First-principles data

We ran r²SCAN on orthorhombic SrBiO2Br [Cmcm, no. 63] and found that its net magnetic moment is 0.00 μB/atom.
We ran r²SCAN+rVV10 on Cs3Sn2Br9 [P63mc] and found that its volume is 36.4 Å³/atom.
We ran r²SCAN on half-Heusler HfCoSb and found that its net magnetic moment is 0.00 μB/atom.
We ran GGA-PBEsol on CaMg2Ag [Cmcm] and found that its formation energy is -0.23 eV/atom.
We ran r²SCAN on Li6NiSi2 [P3m1] and found that its highest vibration at Γ, without the longitudinal shift is 501 cm⁻¹, its lowest optical vibration is 124 cm⁻¹ and its root-mean-square frequency of the vibrations is 326 cm⁻¹.
We ran phonons alone in r²SCAN, at 300 K on tetragonal TiSiS [P4/nmm, no. 129] and found that its mean free path of electrons at 300 K in r2SCAN is 14.1 nm.
When orthorhombic SrSnO3 [Imma, no. 74] is calculated with HSE, the volume is 13.2 Å³/atom. Experiment gives SrSnO3 (Pnma) a volume of 13.13 Å³/atom (diffraction).
We ran HSE on monoclinic KWO2N [C2/c, no. 15] and found that its calculated least direct gap is 4.33 eV.